Crystal, Symmetry, Case, Functional, Remark, Result, experiment
tantalum nitride, No. 187, in the unit cell of VN, PET-OMat-S (machine-learned potential), -, Voigt–Reuss–Hill shear modulus 400.6 GPa; VRH-averaged elastic modulus E 1041 GPa; c11 1242 GPa; c12 594.5 GPa; c13 625.5 GPa; c33 1672 GPa, unstrained TaN (hexagonal): Young's modulus 590 GPa
K₂TaNbO₆ (potassium tantalum niobium oxide), No. 123, -1% biaxial strain parallel to (001), PET-OMat-S (machine-learned potential), -, strain-induced change in total energy 3.664 meV/atom; ⟨σ_∥⟩ (tension positive) -4.560 GPa, -
TiZnCTe, No. 160, -, revPBE, doubtful, DOS within ~0.2 eV of E_F 0.120 states/eV per atom, -
cubic perovskite barium titanate, -, under +1.5% shear between [110] and [001], PBE+U, -, strain-induced change in total energy 1.094 meV/atom; stress in shear 1.753 GPa, -
SrPbNb2O6, P4/mmm, +3% biaxial strain in the (001) plane, GGA-PBE, -, cell length a 4.191 Å; c lattice constant 8.024 Å; mass density 6.795 g cm⁻³; average distance from each atom to its closest neighbor 2.219 Å; minimum distance from Pb to its nearest neighbors 2.929 Å; maximum first-shell bond length around lead 2.963 Å, -
ordered Sn₀.₅Ge₀.₅C₃, No. 111, at p = 6 GPa, B3LYP, -, calculated bandgap 2.3 eV, -
CsSnBrI2 perovskite, P4/mmm, "+1.5% biaxial strain in the (001) plane, other dimensions held", GGA-PBEsol, -, ⟨σ_∥⟩ (tension positive) 0.691 GPa, -
Pb₂ZrHfO₆ (lead zirconium hafnium oxide), No. 99, -, GGA-PBE, -, mass density 8.758 g cm⁻³; average distance from each atom to its closest neighbor 2.151 Å; cell length a 5.886 Å; c lattice constant 4.270 Å; shortest Pb–X distance (X any atom) 2.586 Å, -
hafnium oxide, No. 154, -, MACE-MPA-0 (machine-learned potential), -, cell volume per atom 23 A^3/atom, HfO2 (P21/c): volume 11.53 Å³/atom (diffraction)
HfSnGe2O8, Cmm2, +2.4% biaxial strain in the (010) plane, GGA-PBE, -, calculated bandgap 1.3 eV, -
Nb₆Fe₈Zn₁₅ intermetallic, No. 225, -, GGA-PBE, -, largest local magnetic moment (spin contribution) 1.570 Bohr magnetons, -
ordered Zn₀.₅Hg₀.₅Te, No. 160, -, Stillinger-Weber (force field), -, cell volume per atom 31 A^3/atom, -
SrAg₄PbO₄ (strontium silver lead oxide), No. 5, -1.5% biaxial strain parallel to (010), MACE-MPA-0 (machine-learned potential), -, cell volume per atom 19 A^3/atom, -
Ni4CuAl5, P4/m, -, r²SCAN, -, calculated bandgap 0.0 eV, -
InGaAlP3, P3m1, -1% biaxial strain in the (0001) plane, TASK, -, hole effective mass (harmonic mean over directions) 0.309 m₀, -
cadmium indium selenide, No. 82, in the unit cell of ZnIn₂Se₄, GGA-PBEsol, -, average distance from each atom to its closest neighbor 2.584 Å; average Cd-site bond length (4 nearest neighbors) 2.610 Å, -